crystal, symmetry, functional, volume [Å³ per atom], measured
K2F13, P-1, r2SCAN meta-GGA, 16, -
scandium(III) telluride (Sc2Te3), R-3, r2SCAN+rVV10, 30, "Sc2Te3 (Fddd): volume 29.41 Å³/atom (298 K, diffraction)"
Am4Cu4K2S9, C2/m, r2SCAN meta-GGA, 22, -
Zr3Y5, Cmmm, r2SCAN meta-GGA, 29, -
AlSc3O6, R-3, r2SCAN meta-GGA, 11, -
Sn2CuMgSr, I-4m2, r2SCAN meta-GGA, 25, -
V2FeRaNa2O8, C2/m, r2SCAN+U, 14, -
Ag5Cl7, P-1, r2SCAN+rVV10, 22, -